First-principles data

Calculations on Pb3Ge8Si3 (Cm) with PET-OMat-S (machine-learned potential) yield an E_f of 0.18 eV per atom.
With GGA-PBEsol, we obtain for InGa2Al2As5 (R3m) (remark: doubtful: the gap is so narrow that the bands may be inverted) an electron band mass of 0.03 m_0.
With PBE+D3, we obtain for zinc-blende gallium phosphide (No. 216) a volume per atom of 20.7 Å3/atom. In experiments on GaP (F-43m), the volume is 20.24 Å³/atom (diffraction).
With GGA-PBEsol, we obtain for the (11-20) surface of Cr3TaCN3 (P3m1) (4.1 Å film) (remark: doubtful) a WF of 4.18 eV.
Calculations on V(Pd)^× in PdK2C2 (No. 164) (30-atom supercell) with HSE06@PBE yield a calculated largest spacing between adjacent energy levels near the Fermi level of 2.578 eV and a calculated energy gap between occupied and unoccupied states of 2.578 eV. In the lab, PdK2C2 (P-3m1) shows an optical gap of 2.55 eV (at the absorption edge's inflection point, at an unstated temperature, by diffuse reflectance, on a powder).
With r²SCAN, we obtain for Cu2SrSb2 (No. 129) an electronic density of states near the Fermi level (within about 0.2 eV) of 0.308 states/eV per atom.
With r²SCAN, we obtain for a rock-salt barium sulfide(001) slab (19.3 Å thick film) a calculated minimum vertical band gap of 2.406 eV. Experiment gives bulk BaS (NaCl structure, Fm-3m) a smallest direct gap of 3.94 eV (2 K, at X).
Calculations on a TiWO4(100) slab (No. 44) (8.0 Å thick film) with r²SCAN (remark: doubtful: it includes the strain energy of another functional's geometry) yield an E_surf of 0.64 J m⁻².
With DFT-LDA, we obtain for a 2D sheet of Sn2Ge2H (outermost H replaced by Br) a calculated E_g of 0.00 eV.
With r²SCAN, we obtain for a film, in (110) orientation, of GaCo (approx. thickness 12 Å, Ti instead of the outermost Ga) an electronic density of states near the Fermi level (within about 0.2 eV) of 0.773 states/eV per atom.
With GGA-PBE, we obtain for an ordered MgTe0.25Se0.75(11-20) slab (No. 160) (6.5 Å thick film) a VBM depth below vacuum of 5.67 eV.
Calculations on a MoWTa(010) slab (No. 42) (4.6 Å thick film) with GGA-PBE yield an E_surf of 2.76 J m⁻².